Simulation summary

We ran DFT-PBEsol on Al5MoNbTi (space group No. 123) and found that its theoretical Eg is 0.00 eV. We ran LAK on LaKTe2 (space group No. 166) and found that its volume per atom is 40.5 Å³ per atom. Experimentally, LaKTe2 (R-3m) has a volume of 38.36 Å³/atom (diffraction).